Calculated properties

According to PBE+D3(BJ), HfZrCl8 (space group P2) (+2% biaxial strain in the (100) plane, other dimensions held) has a calculated Eg^dir of 3.631 eV.
At the HSE06@PBE level, ordered Ge1.5Si1.5N4 (space group Pm, No. 6) (under uniaxial strain of +1% in the [001] direction, other dimensions fixed) shows a calculated Eg^dir of 4.621 eV.
At the PBE0 level, Sr2InVO6 (space group Fm-3m, No. 225) shows a calculated Eg^dir of 3.920 eV.
At the LDA level, TeI2 (space group P42/mnm) (at 1 GPa) (remark: doubtful: the gap is so narrow that the bands may be crossed or inverted) shows a calculated Eg^dir of 0.623 eV.
At the LDA level, ordered MoS0.5Se1.5 (space group P3m1, No. 156) (+2% isotropic strain within the (0001) plane) shows a calculated Eg^dir of 0.932 eV.
According to MS2, ordered Ge0.5Sn0.5S0.5Te0.5 (space group Amm2, No. 38) (remark: doubtful: the gap is so narrow that the bands may be crossed or inverted) has a calculated Eg^dir of 0.422 eV.
According to HSE06@PBE, Ga3Al4PAs6 (space group Cm) has a calculated Eg^dir of 1.928 eV.
According to GGA-PBEsol, InAl2P2As (space group Imm2, No. 44) has a calculated Eg^dir of 1.133 eV.
At the r²SCAN level, a 2D sheet of HfPtSe4 shows a calculated Eg^dir of 1.125 eV.
According to PBE0@PBE, a 2D sheet of MoS2 (uniaxial strain of -0.5% parallel to the shortest primitive vector) has a calculated Eg^dir of 2.860 eV.
At the PW91 level, HgZnS2 (space group P3m1) (+1% biaxial strain in the (10-10) plane) shows a calculated Eg^dir of 0.381 eV.
According to GGA-PBE, ordered Cd0.75Zn0.25Se (space group P-43m, No. 215) has a calculated Eg^dir of 0.602 eV.
According to GGA-PBEsol, ordered PbS0.6Te0.4 (space group R-3m, No. 166) has a calculated Eg^dir of 0.360 eV.
At the GLLB-SC level, a sheet of NbSeSBr2 shows a calculated Eg^dir of 2.584 eV.
According to GGA-PBE, sinoite (Si2N2O) (+1% uniaxial strain parallel to [100]) has a calculated Eg^dir of 4.834 eV.
According to HSE06@PBE, ordered Cd0.25Mg0.25Zn0.5Te (space group Pmm2, No. 25) (+3% uniaxial strain parallel to [010]) has a calculated Eg^dir of 1.752 eV.
At the PBE0 level, BaSnGe2O7 (space group Imma, No. 74) shows a calculated Eg^dir of 3.244 eV.
According to PBE+D3(BJ), ordered AlSe0.5S0.5 (space group P-6m2, No. 187) (at 1 GPa) has a calculated Eg^dir of 2.311 eV.
According to HSE06@PBE, Rb3ZnCl5 (space group I4/mcm, No. 140) has a calculated Eg^dir of 5.780 eV.
At the PBE+D3 level, Cs2Au2Br5F (space group Fmm2, No. 42) shows a calculated Eg^dir of 0.597 eV.
According to PBE0@PBE, moschelite (HgI) (space group I4/mmm, No. 139) (at 1 GPa) has a calculated Eg^dir of 3.083 eV.
At the GGA-PBEsol level, SrPbTi2O6 (space group P4/mmm, No. 123) (lattice parameters set to SrPbSn2O6 values) shows a calculated Eg^dir of 1.778 eV.
According to WC, LaYO3 (space group P3m1, No. 156) (biaxially strained by -3.6% in the (11-20) plane, cell otherwise fixed) has a calculated Eg^dir of 4.336 eV.
At the GW (G0W0@PBE) level, tetragonal NaAlH4 shows a calculated Eg^dir of 7.214 eV.
According to HSEsol, a 2D sheet of ordered InTe0.25S0.75 has a calculated Eg^dir of 2.695 eV.
According to HSE06@PBE, ordered WS0.5Se0.5Te (space group P3m1, No. 156) (-1.5% isotropic strain within the (0001) plane) has a calculated Eg^dir of 1.737 eV.
At the GW (G0W0@PBE) level, ordered Hf0.5Zr0.5O2 (space group P-4m2, No. 115) (+2% isotropic strain within the (001) plane) shows a calculated Eg^dir of 5.547 eV.
According to HSE03, ordered Cd0.25Zn0.75O (space group P3m1, No. 156) has a calculated Eg^dir of 1.454 eV. Experiment gives Cd0.25Zn0.75O (alloy, P63mc) a band gap of 2.46 eV (film, near-band-edge luminescence).
At the PW91 level, Ba3Hf2SnO9 (space group P-3m1, No. 164) shows a calculated Eg^dir of 4.117 eV.
According to HSEsol, ordered Hf0.25Zr0.75O2 (space group I4/mmm, No. 139) has a calculated Eg^dir of 4.957 eV.
According to GW (G0W0@PBEsol), β-LiAsSe2 has a calculated Eg^dir of 0.886 eV. Experiment gives LiAsSe2 (Cc) a band gap of 1.06 eV (powder).
According to HSE06@PBE, Sn4S3Se5 (space group Cm) has a calculated Eg^dir of 1.393 eV.